Computed values

Calculations on orthorhombic InGaAsSb [Pmm2] with PBE+D3(BJ) yield an average volume per atom of 29.0 Å³/atom.
Calculations on cubic Mg₂PdAl [F-43m] with PBEsol yield an average volume per atom of 16.4 Å³/atom.
Calculations on hexagonal La₂Mn₂I [P-6m2] with LAK yield an average volume per atom of 27.7 Å³/atom.
Calculations on ScInAlN3 [Cm] (-3.6% biaxial strain in the (001) plane) with PBEsol yield an average volume per atom of 11.0 Å³/atom.
With PBEsol, we obtain for orthorhombic SnHfSi₂O₈ [Imm2] an average volume per atom of 10.2 Å³/atom.
With PBEsol, we obtain for beta-tin Si [I41/amd] an average volume per atom of 15.0 Å³/atom. Experimentally, Si (Fd-3m) has a volume of 20.02 Å³/atom (300 K, diffraction).
Calculations on tetragonal ZrO₂ with MACE-MPA-0 (machine-learned potential) yield an average volume per atom of 11.8 Å³/atom. As measured, it has a volume of 11.13 Å³/atom (diffraction).
Calculations on CuScSn2O6 [Pmm2] with PBEsol yield an average volume per atom of 12.2 Å³/atom.
With r2SCAN, we obtain for cubic perovskite SrTiO₃ (+1% biaxial strain in the (001) plane) an average volume per atom of 12.2 Å³/atom. In the lab, unstrained SrTiO3 (Pm-3m) shows a volume of 11.91 Å³/atom (diffraction).
Calculations on RhCuAl [Pmmm] with MACE-MPA-0 (machine-learned potential) yield an average volume per atom of 16.2 Å³/atom.
With rev-vdW-DF2, we obtain for α-PbF2 [Pnma] an average volume per atom of 16.0 Å³/atom. In experiments on it, the volume is 16.01 Å³/atom (diffraction).
Calculations on monoclinic InGa₃Al₃As₇ [Cm] with PBEsol yield an average volume per atom of 23.5 Å³/atom.